LDA gives Co7Mo3Nb3 (R3m, No. 160) a mean atomic volume of 12.4 Å3/atom.

r2SCAN gives Al2LuO6Y (P-3m1, No. 164) a m_e* of 0.40 m_e.

MACE-MPA-0 (machine-learned potential) predicts that TaCu5 (R-3c) has a C44 of 30.57 GPa, a Hill-averaged Poisson ratio of 0.378, a longitudinal wave speed c_L in a polycrystal of 4.482 km/s, a polycrystalline transverse sound velocity of 1.984 km/s and a Debye temperature from elastic wave velocities of 282.9 K.

r2SCAN predicts that GePb3Sn2 (Imm2, No. 44) ((010) biaxial strain, ε = +4.5%) has a unit-cell parameter a of 4.897 angstrom, a lattice parameter b of 13.62 angstrom, a lattice parameter c of 6.934 angstrom, a crystallographic density D_x of 6.692 g/cm³, a mean nearest-neighbour distance of 2.859 angstrom and a shortest Sn nearest-neighbour distance of 2.964 angstrom.

PBEsol gives CoCuGeSi (Pmc21) a mean atomic volume of 12.9 Å3/atom.

PBEsol gives Cu6Ir3Pt (P-6m2) (at 6 GPa) a mean atomic volume of 12.6 Å3/atom.

r2SCAN gives CdAlS2Cl (P2/m) (at 1.5 GPa) a m_e* of 0.29 m_e.

MACE-MPA-0+D3(BJ) (machine-learned potential) predicts that H2O4Se (P2_12_12_1, No. 19) (uniaxial [010] strain of +1%) has a mean atomic volume of 12.2 Å3/atom. Experimentally, unstrained H2O4Se (P212121) has a volume of 11.54 Å³/atom (diffraction).

r2SCAN predicts that a nanosheet of C2SbV (strained +1.2% along both in-plane axes) has a calculated minimum direct band gap of 1.485 eV.

PBEsol predicts that Ni2GeSi (P21) (+2% biaxial strain in the (001) plane) has a unit-cell parameter a of 4.678 angstrom, a lattice parameter b of 4.616 angstrom, a lattice parameter c of 4.474 angstrom, a crystallographic density D_x of 7.500 g/cm³, a mean nearest-neighbour distance of 2.376 angstrom and a shortest Si nearest-neighbour distance of 2.348 angstrom.

B3LYP predicts that HfO4Sn (P-4m2, No. 115) has a calculated bandgap energy of 3.45 eV.

MACE-MPA-0+D3(BJ) (machine-learned potential) gives BaO6SrZr2 (Fm-3m, No. 225) (remark: without LO-TO splitting) an ω_max(Γ) of 801 cm-1.

PET-MAD-S 1.6 (machine-learned potential) predicts that InScN2 (I-42d) has a bulk modulus B_0 of 135 GPa.

PBE predicts that HgLa2PbSi2 (Imm2, No. 44) (uniaxial [100] strain of +1.5%) has a calculated bandgap energy of 0.00 eV.

MACE-MPA-0 (machine-learned potential) predicts that GeO8Si3 (Immm, No. 71) ((001) biaxial strain, ε = +1.5%) has an E_strain of 8.785 meV atom⁻¹ and an average in-plane normal stress (+ tensile, − compressive) of 10.71 GPa.

GLLB-SC predicts that AlO3Y (Imma, No. 74) (+2% biaxial strain in (001), no Poisson relaxation) has a m_e* of 0.87 m_e.

PBEsol gives KLiO6Ta2 (R3, No. 146) (uniaxial [0001] strain of +1%) (remark: doubtful) a hole effective mass m_h* harmonically averaged over directions of 1.870 m_e.

PET-MAD-S 1.6 (machine-learned potential) gives SiTi (Pm-3m, No. 221) a formation energy per atom of -0.34 eV/atom. As measured, SiTi (orthorhombic, Pnma) has a formation enthalpy of -39.2 kcal/mol, or -0.85 eV/atom.

rigid-ion Morse (force field) predicts that rutile O2Ti (P4_2/mnm, No. 136) has a relative energy E_rel (reference: P3121 structure) of -72.86 meV atom⁻¹.

r2SCAN+rVV10 predicts that CrCsLiO4 (F-43m, No. 216) has a mean atomic volume of 18.8 Å3/atom.

PBE predicts that SSeZn2 (R-3m, No. 166) has a N(E) within ~0.2 eV of E_F of 0.221 states/eV per atom and a mean Fermi speed of 3.793 10⁵ m/s.

rev-vdW-DF2 gives GeBi2Sb2Se7 (P3m1) (+3% shear strain between [1-100] and [0001]) a mean nearest-neighbour distance of 2.843 angstrom, a shortest Sb nearest-neighbour distance of 2.805 angstrom and a maximum first-shell bond length around antimony of 3.025 angstrom.

PBE+D3(BJ) gives MoS2Se2W (Cm, No. 8) a unit-cell parameter a of 12.46 angstrom, a lattice parameter b of 3.218 angstrom, a lattice parameter c of 5.575 angstrom, a crystallographic density D_x of 7.539 g/cm³, a mean nearest-neighbour distance of 2.444 angstrom and a β (conventional cell) of 98.58 °.

ADP (force field) predicts that Ta (Im-3m) (at 10 GPa) has a mean atomic volume of 17.2 Å3/atom. As measured, Ta (Im-3m) at ambient pressure has a volume of 18.06 Å³/atom (diffraction).

PBE+U gives O6Si2TlV (C2/c, No. 15) a largest local spin magnetic moment μ_spin of 1.900 μ_B.

WC predicts that B2S2Te (I4_1md, No. 109) (remark: doubtful) has a hole effective mass m_h* harmonically averaged over directions of 0.835 m_e.

PBE+U gives F7K3Mn2 (I4/mmm, No. 139) a mean atomic volume of 16.5 Å3/atom.

r2SCAN gives CoNi2PdSi8 (Cm, No. 8) ((001) biaxial strain, ε = -0.8%) a N(E) within ~0.4 eV of E_F of 0.188 states/eV per atom, an E_strain of 1.229 meV atom⁻¹ and an average in-plane normal stress (+ tensile, − compressive) of -1.725 GPa.

PBEsol gives Ge3N8Zr3 (R3, No. 146) (remark: doubtful) a hole effective mass m_h* harmonically averaged over directions of 2.486 m_e.

PBEsol gives InGaAl2Se6 (R3) (+3.38% shear strain between [0001] and [1-100]) (remark: doubtful: the gap is so narrow that the bands may be inverted) a hole effective mass m_h* harmonically averaged over directions of 0.493 m_e.

SevenNet-l3i5 (machine-learned potential) gives Al2O4Zn spinel (uniaxial [111] strain of +1.5%) an E_strain of 2.192 meV atom⁻¹ and a uniaxial stress σ (positive in tension) of 4.808 GPa.

r2SCAN gives CdMnSe2 (Pm, No. 6) (+3% biaxial strain in (100), no Poisson relaxation) a mean nearest-neighbour distance of 2.611 angstrom, a shortest Cd nearest-neighbour distance of 2.674 angstrom and a maximum first-shell bond length around cadmium of 2.716 angstrom.